DFT results

Task: estimate the r²SCAN result for As₃Mo in P2₁/m, monoclinic.
Answer: crystallographic density D_x 6.82 g/cm³, decomposition energy ΔE_d (compound minus competing phases) 152 meV per atom, cohesive energy 3.61 eV/atom and total DOS at the Fermi energy 0.51 per eV per atom

Task: estimate the r²SCAN+rVV10 result for KO₂Tl in I4/mcm, tetragonal.
Answer: average volume per atom 16.6 Å3/atom

Q: What does r²SCAN+U give for Li₃Mn₄O₈ in C2/m, monoclinic?
A: The average voltage for full Li extraction is 3.37 V.

Q: What does r²SCAN+rVV10 give for BaSi₂Zn₂ in I4/mmm, tetragonal?
A: The formation energy is -0.37 eV/atom.

Task: estimate the r²SCAN result for As₂EuO₄ in Aea2, orthorhombic (remark: the magnetic order is undecided).
Answer: total magnetic moment per atom 0.00 μB/atom

Task: estimate the HSE result for GeO₂ in Cmmm, orthorhombic.
Answer: calculated smallest direct gap 2.61 eV, crystallographic density D_x 5.71 g/cm³ and decomposition energy ΔE_d (compound minus competing phases) 217 meV per atom
Experimentally, GeO2 (amorphous) has a density of 3.65 g/cm³ (293 K). Experimentally, GeO2 (rutile, P42/mnm) has a band gap of 4.68 eV.

Q: What does r²SCAN give for Cd₂Rh in P4/mmm, tetragonal?
A: The formation energy is -0.20 eV/atom.

Q: What does r²SCAN give for TlICl4 in Cccm?
A: The average volume per atom is 39.7 Å3/atom.

Q: What does GGA-PBE give for As₂O₈Pb₃ in Cm, monoclinic?
A: The total magnetic moment per atom is 0.00 μB/atom.

Q: What does r²SCAN+rVV10 give for Cl₃NY₂ in Ibam, orthorhombic?
A: The total magnetic moment per atom is 0.00 μB/atom.

Q: What does r²SCAN+U give for F₆MnTl₂ in P3̄m1, trigonal?
A: The crystallographic density D_x is 6.83 g/cm³ and the decomposition energy ΔE_d (compound minus competing phases) is -10 meV per atom.

Task: estimate the r²SCAN result for NpNiSi in Pnma.
Answer: crystallographic density D_x 10.56 g/cm³, decomposition energy ΔE_d (compound minus competing phases) -48 meV per atom, cohesive energy 5.22 eV/atom and total DOS at the Fermi energy 0.71 per eV per atom

Q: What does r²SCAN give for CCuSc in F4̄3m, cubic?
A: The formation energy is -0.22 eV/atom.

Q: What does HSE give for HfO₂ in P2₁2₁2, orthorhombic?
A: The calculated smallest direct gap is 5.85 eV.
Measurements on HfO2 (monoclinic, P21/c) find a smallest direct gap of 5.61 eV (powder, 300 K, diffuse reflectance).

Task: estimate the HSE result for F₆PaRb in Cmme, orthorhombic.
Answer: calculated smallest direct gap 6.46 eV

Q: What does r²SCAN give for MnPa₂Si₄ in Amm2, orthorhombic?
A: The crystallographic density D_x is 8.23 g/cm³, the cohesive energy is 5.41 eV/atom and the total DOS at the Fermi energy is 0.568 per eV per atom.

Task: estimate the r²SCAN result for Pt4ZnGa2Ge in P1.
Answer: formation energy -0.57 eV/atom

Task: estimate the r²SCANh result for rhombohedral F₃Fe in R3̄c, rhombohedral.
Answer: calculated smallest direct gap 4.65 eV and crystallographic density D_x 3.67 g/cm³
Measurements on F3Fe (R-3c) find a density of 3.52 g/cm³ (D0_12).

Q: What does r²SCAN give for FePV in Pnma, orthorhombic?
A: The total magnetic moment per atom is 0.00 μB/atom.

Task: estimate the r²SCAN+U result for AsCr₂O₆ in P4₂/mnm, tetragonal.
Answer: average volume per atom 9.5 Å3/atom

Q: What does HSE give for K2CuN in Pnma?
A: The calculated smallest direct gap is 1.27 eV and the crystallographic density D_x is 3.12 g/cm³.

Q: What does r²SCAN give for MgN₃Ti₆ in R3̄m, rhombohedral?
A: The crystallographic density D_x is 4.45 g/cm³, the decomposition energy ΔE_d (compound minus competing phases) is 55 meV per atom, the cohesive energy is 5.67 eV/atom and the total DOS at the Fermi energy is 0.74 per eV per atom.

Q: What does r²SCAN+rVV10 give for Cl₆Cr₂CsRb in P2₁, monoclinic?
A: The formation energy is -1.84 eV/atom.

Q: What does r²SCAN give for Hf₂O₇Y₂ in Amm2, orthorhombic?
A: The average volume per atom is 12.6 Å3/atom.

Q: What does r²SCAN+rVV10 give for NaO₆RuTe in P2/c, monoclinic?
A: The calculated band gap E_g is 1.20 eV.

Task: estimate the r²SCAN result for SrRh2Si2 in I4/mmm.
Answer: K_0 92 GPa

Q: What does G₀W₀@r²SCAN give for Ag2VO2(AsO4) in P-1?
A: The minimum direct G0W0 band gap (r2SCAN starting point) is 3.18 eV and the difference between the direct and fundamental band gaps (G0W0 from r2SCAN) is 0.04 eV.

Task: estimate the r²SCAN result for CoH₂MnO₄ in Pm, monoclinic.
Answer: crystallographic density D_x 4.27 g/cm³, decomposition energy ΔE_d (compound minus competing phases) 49 meV per atom and cohesive energy 4.43 eV/atom

Q: What does r²SCAN+U give for BeF₄Fe in Cmcm, orthorhombic?
A: The formation energy is -3.00 eV/atom.

Q: What does r²SCAN give for LiPdSn₄ in I4/mcm, tetragonal?
A: The crystallographic density D_x is 7.40 g/cm³, the cohesive energy is 3.36 eV/atom and the total DOS at the Fermi energy is 0.35 per eV per atom.

Task: estimate the r²SCAN result for SrYbGa4H4 in P-3m1.
Answer: elastic shear modulus 47.7 GPa and Young's modulus (Y) 111 GPa

Task: estimate the r²SCAN result for B₆CaCoMn in Imm2, orthorhombic.
Answer: total magnetic moment per atom 0.00 μB/atom